compound & space group & case & method & remark & result & lab value \\
\hline
iron monoboride & - & (010) surface slab, about 7 Å thick & DFT (r2SCAN) & - & net moment 0.98 μB per atom & - \\
orthorhombic CrWSi$_{4}$(100) surface & Cmmm, #65 & 8.9 Å film & SevenNet-0 (machine-learned potential) & - & surface energy 1.34 J/m² & - \\
monoclinic ordered Ga$_{0.5}$Al$_{0.5}$Sb & Cm, #8 & - & PET-OMAD-S (machine-learned potential) & - & energy of formation -0.12 eV per atom & - \\
monoclinic ordered Ti$_{0.5}$Zr$_{0.5}$O$_{2}$ & P2$_{1}$/c, #14 & - & DFT (LDA) & - & mean electron mass 0.85 electron masses & - \\
B2 RuAl & Pm-3m & (110) surface, 10.5 Å film & DFT (LDA) & - & density of states within about 0.2 eV of the Fermi level 0.906 states/eV per atom & - \\
Hf3Zr2S9Se & Cm & sheet, 1 layer & rVV10 & - & electron affinity 5.30 eV & - \\
Si4Ge3C & P-43m & P substituting for Si, 1 in 16 & GFN1-xTB (tight binding) & - & density of states within about 0.4 eV of the Fermi level 0.207 states/eV per atom & - \\
trigonal Pb$_{2}$Ag$_{5}$O$_{6}$ & P$\bar{3}$1m, #162 & N$_{\mathrm{i}}^{×}$, 26-atom cell, from the pure elements & DFT (PBE) & doubtful: it includes the strain energy of another functional's geometry & defect formation energy 2.91 eV & - \\
orthorhombic CoMgO$_{2}$ & Pmn2$_{1}$, #31 & - & PBE0 & not the ground state & calculated band gap 3.41 eV & - \\
tetragonal Si$_{5}$C(100) surface & I$\bar{4}$m2, #119 & 5.4 Å film, hydrogen-capped & PBEsol+D3(BJ) & - & calculated band gap 0.27 eV & - \\
ε-gallium selenide & - & atomically thin sheet, 1 layer & PBE+D3(BJ) & - & ionization potential 5.86 eV & GaSe (P-6m2): ionisation energy 5.4 eV (ultraviolet photoemission in ultrahigh vacuum) \\
hexagonal cadmium selenide(10$\bar{1}$0) surface & - & 18.7 Å film & MS2 & - & ionization potential 5.82 eV & CdSe (wurtzite, P63mc): ionisation energy 6.62 eV (photothreshold) \\
tetragonal ordered Hf$_{0.5}$Zr$_{0.5}$O$_{2}$ & I4$_{1}$/a, #88 & O$_{\mathrm{i}}^{×}$, 24-atom cell & DFT (PBEsol) & - & largest shift of a host atom 0.674 Å & - \\
tin & - & (110) surface slab, about 10 Å thick & DFT (PBE) & - & work function 4.17 eV & - \\
orthorhombic ZnZr & Pmma, #51 & - & DFT (PBEsol) & doubtful: the cell and its end members may not have kept one structure & energy of mixing from Zr and Zn in the P63/mmc structure -298.8 meV/atom & - \\
hcp nickel & - & - & DFT (LDA) & doubtful & mean Fermi velocity 1.963 10⁵ m/s & - \\
monoclinic MoSeTe & Pm, #6 & atomically thin sheet, 2 layers & PBE+D3(BJ) & - & mean distance to the nearest neighbour 2.603 Å; height between the outermost atoms 10.40 Å; mean spacing of the layers 6.316 Å & - \\
rhombohedral BiSbFe$_{2}$O$_{6}$ & R3, #146 & Pb$_{\mathrm{Fe}}$ (6-fold site), 1 in 8 & DFT (PBE) & - & net spin moment of the cell 4.004 μB; largest spin moment on one atom 3.758 μB & - \\
monoclinic CoIrGeSi(100) surface & P2$_{1}$, #4 & 9.2 Å film & optB88-vdW & - & work function 4.57 eV & - \\
monoclinic ZnCaCd$_{2}$Mg$_{2}$O$_{6}$ & Cm, #8 & - & PBEsol+D3(BJ) & doubtful: it includes the strain energy of another functional's geometry & energy of mixing from MgCdZnO3 and MgCdCaO3 in the Cm structure 24.13 meV/atom & - \\
Ru2Pt & C2/m & (110) surface, 5.2 Å film & DFT (PBEsol) & - & work function 4.75 eV & - \\
B1 manganese(II) oxide(001) surface & - & 8.9 Å film & DFT (LDA) & not the ground state & net moment 2.44 μB per atom & - \\
monoclinic cobalt metavanadate & C2/m, #12 & v$_{\mathrm{V}}^{×}$, 27-atom cell, from the pure elements & DFT (PBEsol) & doubtful & defect formation energy 8.97 eV & - \\
MoPt2-type VPt2 & Immm & (001) surface, 12.6 Å film & DFT (r2SCAN) & - & density of states within about 0.2 eV of the Fermi level 1.117 states/eV per atom & - \\
orthorhombic Al$_{9}$Nb$_{2}$Ta(001) surface & Immm, #71 & 5.7 Å film & DFT (r2SCAN) & - & mean distance to the nearest neighbour 2.698 Å; distance between the film's outermost nuclei 3.840 Å; shortest distance between two atoms 2.682 Å & - \\
tetragonal Al$_{2}$MnMo$_{3}$ & P4mm, #99 & - & MACE-MPA-0 (machine-learned potential) & - & energy of formation -0.17 eV per atom & - \\
spinel Sn3N4 & Fd-3m & neutral Sn vacancy (4-fold site), 28-atom cell & DFT (PBE) & - & mean outward shift of the defect site's first shell of neighbours 0.148 Å; largest shift of a host atom 0.148 Å & - \\
Ti2CTe2 & I4/mmm & sheet, 1 layer & rVV10 & - & cleavage energy 0.46 J/m² & - \\
tetragonal BaH$_{2}$GeO$_{4}$ & I$\bar{4}$2d, #122 & - & LAK & - & mean electron mass 0.41 electron masses & - \\
tetragonal Pd$_{5}$MgP & P4/mmm, #123 & Mg$_{\mathrm{P}}^{×}$, 28-atom cell, from the pure elements & DFT (PBEsol) & - & defect formation energy 2.68 eV & - \\
tetragonal ordered InP$_{0.5}$As$_{0.5}$ & P$\bar{4}$m2, #115 & In$_{\mathrm{i}}^{×}$, 32-atom cell, from the pure elements & SevenNet-l3i5 (machine-learned potential) & - & defect formation energy 2.27 eV & - \\
trigonal SnPb$_{2}$S$_{2}$Se(11$\bar{2}$0) surface & P3m1, #156 & 8.5 Å film & DFT (PBE) & - & surface energy 0.20 J/m² & - \\